First-principles data

In the lab, MoTe2 (P63/mmc) shows a smallest direct gap of 1.06 eV (roughly, as the A exciton's energy, at an unstated temperature, by spectroscopic ellipsometry, on exfoliated multilayer flakes). GW (G0W0 from LDA) predicts that 2H-MoTe2 (P63/mmc) (+1% biaxial strain in the (0001) plane) has a calculated direct band gap of 1.273 eV.
PBEsol gives Pd2Na (P6_3/mmc, #194) (remark: doubtful: it includes the strain energy of another functional's geometry) a formation energy of -0.07 eV atom⁻¹.
PET-MAD-S 1.6 (machine-learned potential) gives InAl2PAs2 (Imm2) (+2.4% biaxial strain in the (010) plane, other dimensions held) an E_strain of 13.32 meV atom⁻¹ and a direction-averaged in-plane stress σ_ip (positive for tension) of 3.591 GPa.
PBE+D3(BJ) predicts that GaSbS3 (C2/m, #12) has an average volume per atom of 22.8 A^3/atom.
PBEsol predicts that HfZr2TiO8 (Pmm2, #25) has an average volume per atom of 10.4 A^3/atom.
MACE-MPA-0 (machine-learned potential) gives SnSi7 (Pmm2, #25) a formation energy of 0.06 eV atom⁻¹.
r²SCAN gives TiRu3Al6 (Amm2, #38) a largest Ti–ligand distance in the first coordination shell of 3.114 Å.
LDA predicts that a sheet of NbWReS6 (+1.2% biaxial strain in its plane) has a conduction band minimum below the vacuum level of 4.67 eV.
PBE0@PBE predicts that GaAlB2N4 (P-6m2) (at 4 GPa) has a calculated band gap of 4.47 eV.
Experimentally, Mo2N (phase not stated) has a formation enthalpy of -19.5 kcal/mol (298.15 K, combustion calorimetry). rVV10 predicts that dimolybdenum nitride (P6_3/mmc, #194) (remark: doubtful: it includes the strain energy of another functional's geometry) has a formation energy of -0.31 eV atom⁻¹.
HSEsol gives a two-dimensional crystal of BiSbSeTe2 (ε_biax = +4% in plane) a calculated direct band gap of 1.237 eV.
PBEsol predicts that TiCo2Al (P4/mmm, #123) (-1.6% uniaxial deformation along [001]) has an average DOS within approximately ±0.2 eV of the Fermi level of 0.644 states/eV per atom, a ⟨v_F⟩ of 3.047 10⁵ m/s, an E_strain of 2.650 meV atom⁻¹ and a uniaxial tensile stress (negative in compression) of -4.438 GPa.
PBEsol predicts that SiSn (P6_3mc, #186) (at p = 4 GPa) has a length of lattice vector a of 4.158 Å, a lattice parameter c of 20.40 Å, a D_calc of 4.789 g cm⁻³, a mean nearest-neighbour (NN) spacing of 2.545 Å, a shortest Si–neighbor distance in the first coordination shell of 2.543 Å and a largest Si–ligand distance in the first coordination shell of 2.561 Å.
Measurements on LaFeO3 (orthorhombic perovskite, Pnma) find a saturation moment per atom of 0.0088 μB (single crystal, in a saturating field, weak ferromagnetic moment of canted antiferromagnet, bulk). PBE predicts that rhombohedral LaFeO3 (R-3c) has a net magnetic moment μ of 0.00 μB per atom.
vdW-DF-C09 predicts that CsLiNb2O6 (R3m, #160) (remark: doubtful: it includes the strain energy of another functional's geometry) has a formation energy of -2.62 eV atom⁻¹.
vdW-DF gives ZnSiAs2 (P4/mmm) (remark: doubtful: it relaxed to a cell whose proportions differ from the given one's by over 8%) an average volume per atom of 20.0 A^3/atom.
HSE06+SOC gives a two-dimensional crystal of TiSSe (with the lattice vectors of SnSSe) a calculated direct band gap of 1.020 eV.
PBEsol predicts that a sheet of GeBrI has a mean nearest-neighbour (NN) spacing of 2.861 Å, a vertical distance between the top and bottom atoms of 3.316 Å, a length of lattice vector a of 4.089 Å and an average of the 6 shortest interatomic distances from the Ge site of 2.887 Å.
r²SCAN+rVV10 predicts that HfNbN2 (P-6m2) has an average DOS within approximately ±0.2 eV of the Fermi level of 0.338 states/eV per atom and a ⟨v_F⟩ of 4.608 10⁵ m/s.
Measurements on unstrained Pd5InAs (P4/mmm) find a = 3.987, c = 6.985 Å (powder XRD). PBEsol gives Pd5InAs (P4/mmm, #123) (-1.5% biaxial strain parallel to (001)) a length of lattice vector a of 3.930 Å, a lattice parameter c of 7.083 Å, a D_calc of 10.96 g cm⁻³, a mean nearest-neighbour (NN) spacing of 2.562 Å, a shortest Pd–neighbor distance in the first coordination shell of 2.475 Å and a largest Pd–ligand distance in the first coordination shell of 2.831 Å.
r²SCAN predicts that Ba2SrPbHf4O12 (I4/mmm, #139) (-1.6% uniaxial deformation along [100]) has a lattice parameter c of 16.59 Å, a D_calc of 8.711 g cm⁻³, a mean nearest-neighbour (NN) spacing of 2.224 Å, a shortest Ba–neighbor distance in the first coordination shell of 2.879 Å, a largest Ba–ligand distance in the first coordination shell of 2.954 Å and an average lateral strain of 0.431 %.
PBEsol predicts that TaGe (F-43m, #216) has a D_calc of 8.682 g cm⁻³, a mean nearest-neighbour (NN) spacing of 2.507 Å, a length of lattice vector a of 5.789 Å and an average of the 4 shortest interatomic distances from the Ta site of 2.507 Å.
PBEsol predicts that yttrium orthoaluminate (R32, #155) has a CBM effective mass of 0.48 m0.
PBEsol gives In2Al3As5 (R3m, #160) (-3% biaxial strain parallel to (0001)) a m_h* (harmonic average over directions) of 0.149 m0, an E_strain of 20.37 meV atom⁻¹ and a direction-averaged in-plane stress σ_ip (positive for tension) of -4.511 GPa.